Simulation summary

compound  space group  system  theory  remark  result  observed
Ta<sub>3</sub>Nb<sub>5</sub>P<sub>8</sub>  Amm2, no. 38  V<sub>P</sub><sup>×</sup> (site 3 of 6), 32-atom supercell  r2SCAN  -  mean radial displacement of the defect's first coordination shell (positive outward) 0.022 Å; maximum displacement of a host atom from its unrelaxed position 0.058 Å  -
BeCdO2  I-42d  N substituting for O, 12.5% N  PBEsol+SOC  -  total magnetic moment per cell 0.999 Bohr magnetons; maximum local spin moment 0.455 Bohr magnetons; maximum magnitude of the site-projected orbital moment 0.008 Bohr magnetons  -
Rh<sub>5</sub>Co  P-3m1, no. 164  -  AM05  doubtful: it includes the strain energy of another functional's geometry  ΔH<sub>f</sub> 0.04 eV atom⁻¹  -
MgHf<sub>2</sub>Ni<sub>4</sub>Al  P-3m1, no. 164  -  HSE06  doubtful: it includes the strain energy of another functional's geometry  ΔH<sub>f</sub> -0.47 eV atom⁻¹  -
Nb3In  P4/mmm  (110) surface, 4.8 Å film  HSE12s  -  work function 4.59 eV  -
Sc<sub>2</sub>AsTe  P6<sub>3</sub>/mmc, no. 194  As<sub>i</sub><sup>×</sup>, 32-site supercell, all Δμ = 0 relative to the elemental phases  BEEF-vdW  doubtful: it includes the strain energy of another functional's geometry  E<sub>f</sub> 3.49 eV  -
Ru<sub>5</sub>CuAl<sub>6</sub>  C2/m, no. 12  Pb<sub>Al</sub> (next to 6 Al, 2 Cu and 6 Ru), on 1 of 12 sublattice sites  PBEsol  -  substitutional energy 2.94 eV  -
IrPtNi<sub>2</sub>Al<sub>4</sub>  I4mm, no. 107  -  PBEsol  -  bulk modulus B 194 GPa  -
(001)-oriented Zr<sub>5</sub>Te<sub>4</sub> surface  I4/m, no. 87  film thickness 3.8 Å  PBEsol  -  calculated direct band gap 0.203 eV  -
AgGeTaO5  C2/c  Pt substituting for Ag, 1 in 4  PBEsol  -  total magnetic moment per cell 1 Bohr magnetons; maximum local spin moment 0.547 Bohr magnetons  -
Sc5AsTe5  C2/m  neutral Te-on-Sc antisite (site 1 of 3), 33-atom cell, from the pure elements  LDA  doubtful: it includes the strain energy of another functional's geometry  E<sub>f</sub> 3.13 eV  -
La<sub>2</sub>Pd<sub>3</sub>TiGe<sub>4</sub>  C222, no. 21  Cd<sub>Pd</sub> (5-fold site), on 1 of 9 sublattice sites  r2SCAN  -  unit-cell parameter a 6.126 Å; lattice constant b 6.113 Å; lattice parameter c 10.73 Å; doped-site bond distance d<sub>avg</sub>, averaged over the 5 nearest neighbours 2.692 Å; relative variation of the volume per atom 1.534 %  -
SnW<sub>2</sub>MoS<sub>8</sub>  P-6m2, no. 187  -  BEEF-vdW  -  calculated E<sub>LUMO</sub> − E<sub>HOMO</sub> 0.033 eV  -
Ca<sub>2</sub>BiAsO<sub>6</sub>  Cmc2<sub>1</sub>, no. 36  -  HSE06+BSE  -  E<sub>b</sub>^exc of the direct-exciton ground state 0.843 eV; 589 nm refractive index with excitonic contributions included 2.094  -
RhPb2  I4/mcm  -  CHGNet 0.3.0 (machine-learned potential)  -  atomic volume 23.2 Å^3/atom  volume = 21.64 Å³/atom (diffraction)
(11-20)-oriented beta-Nb<sub>2</sub>C surface  P-31m, no. 162  film thickness 10.8 Å  PET-MAD-S 1.6 (machine-learned potential)  -  γ<sub>surf</sub> 3.18 J/m^2  -
(100)-oriented CaZn<sub>3</sub>Al surface  I4mm, no. 107  film thickness 8.3 Å  HSEsol  -  work function 3.82 eV  -
Pd3In  Pm-3m  Be substituting for In, 1 in 8  HSE06  -  substitutional energy 1.89 eV  -
Hf2Si  P-62m  (10-10) surface, 12.5 Å film  r2SCAN+SOC  -  near-Fermi-level density of states (DOS, window half-width ≈ 0.2 eV) 0.670 states/eV per atom  -
TaW<sub>3</sub>S<sub>5</sub>Se<sub>3</sub>  Pm, no. 6  -  HSE06+D3(BJ)  -  near-Fermi-level density of states (DOS, window half-width ≈ 0.4 eV) 0.162 states/eV per atom  -
VWB2  Amm2  -  SCAN  -  near-Fermi-level density of states (DOS, window half-width ≈ 0.4 eV) 0.405 states/eV per atom  -
Sr<sub>2</sub>Au<sub>3</sub>Bi  Fmmm, no. 69  V<sub>Au</sub><sup>×</sup> (site 1 of 2), 36-site supercell, all Δμ = 0 relative to the elemental phases  HSE06  doubtful: it includes the strain energy of another functional's geometry  E<sub>f</sub> 0.93 eV  -
In<sub>2</sub>GaSb<sub>3</sub>  Cm, no. 8  V<sub>Ga</sub><sup>×</sup>, 30-site supercell, all Δμ = 0 relative to the elemental phases  r2SCAN  doubtful  E<sub>f</sub> 2.38 eV  -
wolframite-type ScTaO<sub>4</sub>  -  Sn<sub>Sc</sub>, on 1 of 4 sublattice sites  r2SCAN  -  unit-cell parameter a 4.833 Å; lattice constant b 5.708 Å; lattice parameter c 5.142 Å; doped-site bond distance d<sub>avg</sub>, averaged over the 6 nearest neighbours 2.163 Å; relative variation of the volume per atom 1.489 %  -
tetragonal YNbO<sub>4</sub>  I4<sub>1</sub>/a, no. 88  Te<sub>Nb</sub>, on 1 of 10 sublattice sites  PBEsol0  -  calculated largest E<sub>g</sub> near the Fermi energy 2.429 eV; calculated E<sub>LUMO</sub> − E<sub>HOMO</sub> 2.332 eV; total magnetic moment per cell 1 Bohr magnetons; maximum local spin moment 0.167 Bohr magnetons  undoped YNbO4 (C2/c): band gap = 4.1 eV (powder, absorption edge and luminescence excitation)
(101)-oriented CaSc<sub>4</sub>Zn<sub>5</sub> surface  P4/mmm, no. 123  film thickness 9.9 Å  r2SCAN+D3(BJ)  -  work function 3.48 eV  -
BaAg2SnS2Se2  C2  (100) surface, 8.2 Å film  vdW-DF-C09  -  conduction band minimum below the vacuum level 4.02 eV  -
(100)-oriented Sc<sub>6</sub>AlN<sub>7</sub> surface  C2/m, no. 12  film thickness 9.8 Å  r2SCAN+D3(BJ)  -  VBM depth below vacuum 3.62 eV  -
MnZnGa2  P4/mmm  Al substituting for Zn, 1 in 8  r2SCAN  doubtful  substitutional energy -0.02 eV  -
Ga<sub>4</sub>P<sub>3</sub>As  P222<sub>1</sub>, no. 17  -  BEEF-vdW  -  calculated largest E<sub>g</sub> near the Fermi energy 1.502 eV; calculated E<sub>LUMO</sub> − E<sub>HOMO</sub> 1.502 eV  GaP0.75As0.25 (alloy, F-43m): band gap = 2.12 eV (300 K, indirect, single-crystal epitaxial film, optical measurement)
(001)-oriented CaRu<sub>4</sub>Sn<sub>6</sub> surface  I-42m, no. 121  film thickness 4.9 Å  r2SCAN+SOC  -  work function 4.54 eV  -
(11-20)-oriented Mo<sub>2</sub>Ru<sub>3</sub>Ni surface  P3m1, no. 156  film thickness 5.4 Å  HSE06  -  near-Fermi-level density of states (DOS, window half-width ≈ 0.2 eV) 0.693 states/eV per atom  -